DFT results

tetragonal H2NNa [P-421m, No. 113], -1.5% biaxial strain in the (001) plane by PET-OMat-S+D3(BJ) (machine-learned potential) (remark: without LO-TO splitting) -> highest optical phonon frequency at Γ 3299 cm-1; vs experiment: unstrained H2NNa (Fddd): highest zone-centre phonon = 3258 cm⁻¹ (powder, 295 K, Raman spectroscopy)